Simulation summary

According to HISS, Pt2Pd3Si4 (P3m1) (at 5 GPa) has a N(E) within ~0.2 eV of EF of 0.234 states/eV per atom. According to DFT-HSE06, AgSe (silver selenide) (I4/m, #87) (+2.4% uniaxial deformation along [001]) has a N(E) within ~0.2 eV of EF of 0.285 states/eV per atom. At the DFT-r2SCAN level, ordered PbS₀.₂Se₀.₈ (C2/m, #12) shows a calculated band gap of 0.68 eV. According to r2SCAN+D3(BJ), vanadium dioxide (I4₁/a, #88) (in the unit cell of NbO₂) (remark: doubtful: differences from other cells or methods may come from unequal k-meshes, smearings or other settings) has a largest local magnetic moment (spin contribution) of 0.903 μB. According to DFT-HSE06, K₄Ca₄AsP₃ (P1̄, #2) has a ΔE vs. I4mm order of -0.204 meV atom⁻¹. According to GFN1-xTB (tight binding), InAl₇As₇P (Cm, #8) (+3% (100) biaxial strain) has a ΔE vs. the undeformed cell of 14.07 meV atom⁻¹ and a mean in-plane normal stress in the tension-positive convention of 3.260 GPa. At the DFT-r2SCAN level, fluorite-type PtSn₂ (+1.5% (111) biaxial strain) shows a mean atomic volume of 23.0 A^3/atom. In experiments on unstrained PtSn2 (Fm-3m), the volume is 22.19 Å³/atom (diffraction). According to SOGGA11, Sr₂CuPd₃P₄ (strontium copper palladium phosphide) (P4̄m2, #115) (in the unit cell of Sr₂CuNi₃P₄) has a N(E) within ~0.2 eV of EF of 0.323 states/eV per atom. According to MEAM (force field), Pt2Mo-type VNi₂ (Immm, #71) (+3.6% (001) biaxial strain, out-of-plane dimension fixed) (remark: doubtful: it relaxed to a cell whose proportions differ from the given one's by over 8%) has a ΔE vs. the undeformed cell of 41.72 meV atom⁻¹ and a mean in-plane normal stress in the tension-positive convention of 14.00 GPa. According to WC, HfPdSi (hafnium palladium silicide) (Pnma, #62) has a calculated band gap of 0.00 eV. According to r2SCAN+D4, CuAlOTe (P4/nmm, #129) has a N(E) within ~0.2 eV of EF of 0.400 states/eV per atom. According to r2SCAN+D3(BJ), Bi2STe2 (P2/m) has a D_calc of 7.291 g/cm3, a mean nearest-neighbour (NN) spacing of 2.897 Å, an a-axis length of 7.354 Å, a unit-cell edge length b of 4.274 Å, a cell length c of 10.42 Å and an angle β between the conventional lattice vectors a and c of 101.2 deg. In the lab, Bi2STe2 (tetradymite, R-3m) shows a density of 7.581 g/cm³ (natural mineral). At the DFT-r2SCAN level, an isolated sheet of ordered W₀.₅Mo₀.₅O₃ shows an a-axis length of 3.708 Å, a unit-cell edge length b of 3.821 Å, a mean nearest-neighbour (NN) spacing of 1.776 Å, a geometric thickness (center to center of the outermost atoms) of 6.346 Å, a shortest O nearest-neighbour distance of 1.669 Å and a longest O–X distance (X = first-shell neighbor) of 2.023 Å. According to DFT-r2SCAN, Ti₇W₅ intermetallic (Cmmm, #65) has a longest Ti–X distance (X = first-shell neighbor) of 3.510 Å. At the DFT-r2SCAN level, TiCuAl₂ intermetallic (P4/mmm, #123) (in the unit cell of TiPtAl₂) shows a bulk modulus B0 of 103 GPa. At the DFT-PBEsol level, Cd₆S₅Se (C222, #21) shows an average electron effective mass of 0.10 m_0.